First-principles data

BN in P-6m2, -2% biaxial strain parallel to (0001) / rev-vdW-DF2 / V/N 8.6 A^3/atom [observed: unstrained BN (F-43m): volume = 5.91 Å³/atom (diffraction)]
wurtzite MgSe in P63mc / DFT-PBEsol / bulk modulus 48 GPa [observed: MgSe (Fm-3m): bulk modulus = 62.8 GPa (powder, energy-dispersive X-ray diffraction under pressure)]
CsCl-type PdIn / DFT-PBEsol / density of states within about 0.2 eV of the Fermi energy 0.343 states/eV per atom / mean Fermi speed 10.15 10⁵ m/s / Hill-averaged shear modulus GH 33.87 GPa / Young's modulus (Voigt–Reuss–Hill average) 93.95 GPa / C11 159.1 GPa / C12 128.2 GPa
Li2PdO2 in Immm, -2.25% strain applied along the [010] axis / LAK / E_strained − E_unstrained 2.228 meV per atom / uniaxial tensile stress (negative in compression) -2.616 GPa
LaMo2B2 in I4/mmm / DFT-PBEsol / c-axis resistivity–mean free path product 58.63 10⁻¹⁶ Ω m²
D022 TiAl3 in I4/mmm, -0.8% uniaxial strain along [001] / DFT-PBEsol / density of states within about 0.2 eV of the Fermi energy 0.442 states/eV per atom / mean Fermi speed 4.534 10⁵ m/s / Drude ħω_p (rms average over x, y and z) 4.238 eV / bare in-plane plasma frequency ωp,ab 4.359 eV / unscreened plasma frequency along c 3.984 eV / ρ × λ (directional average) 14.23 10⁻¹⁶ Ω m²
TaGeSi in P4/nmm / DFT-PBEsol / V/N 15.1 A^3/atom
rock-salt RbH / DFT (LDA) / VRH Poisson's ratio 0.222 / longitudinal wave velocity of the polycrystalline aggregate 3.088 km/s / speed of sound (shear waves, polycrystal) 1.846 km/s / Debye temperature derived from elastic moduli 210.3 K